When monoclinic Fe2Pd5 (C2/c, no. 15) (under uniaxial strain of -0.8% in the [010] direction) is calculated with MACE-MPA-0 (machine-learned potential), the V/N is 14.7 Å^3/atom. When GeIBr2 (C2/m) is calculated with GLLB-SC, the directionally averaged hole effective mass (harmonic mean) is 2.287 mₑ. We ran TASK on MgHg4Se2Te3 (R3m) (on the lattice of MgCd4Se2Te3) and found that its calculated band gap E_g is 0.00 eV. When tetragonal TiCo5Al4 (P4/mmm, no. 123) is calculated with WC (remark: doubtful: it includes the strain energy of another functional's geometry), the formation energy from the elements is -0.56 eV atom⁻¹. When trigonal VPt4Si5 (P3m1, no. 156) (+1.6% (0001) biaxial strain) is calculated with r2SCAN, the DOS near E_F (about ±0.2 eV) is 0.328 states/eV per atom, the strain-induced change in total energy is 7.839 meV per atom and the direction-averaged in-plane stress σ_ip (positive for tension) is 4.853 GPa. We ran r2SCAN+rVV10 on triclinic C11H24Cl6Al2Te2 (P-1, no. 2) (remark: doubtful) and found that its electron effective mass is 4.58 mₑ. When hexagonal Xe (P6_3/mmc, no. 194) (external pressure of 1.5 GPa) is calculated with r2SCAN+D3(BJ), the V/N is 48.8 Å^3/atom. We ran r2SCAN on monoclinic CsTiSe2 (C2/c, no. 15) and found that its D_calc is 3.912 g/cm3, its average nearest-neighbor distance is 2.797 Å, its unit-cell edge length a is 7.854 Å, its b-axis lattice constant is 12.93 Å, its unit cell dimension c is 6.132 Å and its conventional unit-cell parameter β is 112.5 degrees. We ran revTPSS on Fe2Mn3Pt (P-3m1) and found that its total magnetic moment per atom is 1.84 μ_B/atom. We ran PET-OMat-S (machine-learned potential) on Pd12AuPb3 (P4/mmm) and found that its elastic constant C44 is 52.14 GPa, its Poisson's ratio (Voigt–Reuss–Hill average) is 0.370, its polycrystalline P-wave velocity is 3.761 km/s, its polycrystalline shear wave velocity is 1.711 km/s and its Debye temperature (elastic) is 223.3 K. When GeC (P-4m2) is calculated with PBEsol (remark: doubtful: it relaxed to a cell whose proportions differ from the given one's by over 8%), the V/N is 12.2 Å^3/atom. When tetragonal SrAu4Bi4 (I4/m, no. 87) is calculated with PET-OMat-S (machine-learned potential), the K_0 is 36 GPa. When orthorhombic TaRu (Cmcm, no. 63) (in the unit cell of TaCu) is calculated with r2SCAN+rVV10, the DOS near E_F (about ±0.2 eV) is 0.982 states/eV per atom. When IrSnTe4 (P2/m) is calculated with rVV10, the Debye temperature (elastic) is 191.3 K. When tetragonal Ta3MnFe2 (P4/mmm, no. 123) is calculated with TM, the spin polarisation of the electronic states near the Fermi level is 60.03 %. When rhombohedral Pd2NiSb4 (R-3m, no. 166) is calculated with r2SCAN, the D_calc is 8.540 g/cm3, the average nearest-neighbor distance is 2.676 Å, the unit-cell edge length a is 4.271 Å, the unit cell dimension c is 28.02 Å and the average distance from the Sb site to its first coordination shell is 2.863 Å. When rhombohedral CsBiS2 (R3m, no. 160) is calculated with PBEsol (remark: without LO-TO splitting), the highest optical phonon frequency at Γ is 249 1/cm. When Sc3Cu4 (I4/mmm) is calculated with MACE-MPA-0 (machine-learned potential), the shear modulus (VRH average) is 40.63 GPa, the Hill Young's modulus E_H is 104.1 GPa, the elastic constant C11 is 112.9 GPa, the elastic constant C12 is 67.95 GPa, the elastic constant C13 is 58.78 GPa and the elastic constant C33 is 117.7 GPa. We ran PBEsol on In2AlP3 (I4/mmm) and found that its DOS near E_F (about ±0.2 eV) is 0.454 states/eV per atom. When trigonal MgZn2O3 (P3m1, no. 156) is calculated with PBEsol (remark: doubtful), the relative permittivity ε_r (electronic contribution, averaged over directions) is 4.325 and the orientationally averaged refractive index in the long-wavelength limit is 2.080. When tetragonal C8H32N4O16P4 (I-4, no. 82) (external pressure of 1 GPa) is calculated with optB86b-vdW (remark: doubtful), the directionally averaged hole effective mass (harmonic mean) is 8.234 mₑ. When monoclinic Cs2CaZn2S4 (C2/m, no. 12) is calculated with PBEsol, the directionally averaged hole effective mass (harmonic mean) is 0.759 mₑ, the shear modulus (VRH average) is 19.87 GPa, the Hill Young's modulus E_H is 49.50 GPa, the Poisson's ratio (Voigt–Reuss–Hill average) is 0.245 and the polycrystalline P-wave velocity is 3.804 km/s. We ran HSE06 on AgGaTe2 (I-42d) (+1% uniaxial strain along [110], other dimensions held) and found that its calculated band gap E_g is 1.16 eV. As measured, unstrained AgGaTe2 (I-42d) has a band gap of 1.32 eV. We ran r2SCAN on orthorhombic Al6S2OSe6 (Imm2, no. 44) (remark: doubtful) and found that its electron effective mass is 0.27 mₑ. We ran CHGNet 0.3.0 (machine-learned potential) on Fe13Ge3 (Pm-3m) (-0.75% uniaxial strain along [110]) and found that its strain-induced change in total energy is -0.529 meV per atom and its uniaxial stress (tension positive) is 0.882 GPa. When CuScF4 (P-43m) (at 4 GPa) is calculated with PET-OMat-S (machine-learned potential), the V/N is 15.3 Å^3/atom. When tetragonal TiFe3Al2 (P4/mmm, no. 123) is calculated with PBEsol, the K_0 is 193 GPa. When α-HgS is calculated with HSE06+D3 (remark: doubtful: two programs disagree under rev-vdW-DF2), the calculated band gap E_g is 2.57 eV. When HgS (P3221) is measured, the band gap is 2.1 eV (cinnabar (alpha), direct). When Ni3Cu (Pmm2) is calculated with EAM (force field), the V/N is 11.2 Å^3/atom. When trigonal Cd2HgSe2Te (P3m1, no. 156) is calculated with PBEsol (remark: without LO-TO splitting), the highest optical phonon frequency at Γ is 178 1/cm. When hexagonal YAuO2 (P6_3/mmc, no. 194) (under uniaxial strain of +1.5% in the [11-20] direction) is calculated with PBEsol, the softest optical mode frequency at q = 0 (negative if unstable) is 20.63 1/cm, the relative permittivity ε_r (electronic contribution, averaged over directions) is 5.651 and the orientationally averaged refractive index in the long-wavelength limit is 2.377. We ran WC on tetragonal ZrPt4Au4 (I4/mmm, no. 139) and found that its DOS near E_F (about ±0.2 eV) is 0.281 states/eV per atom.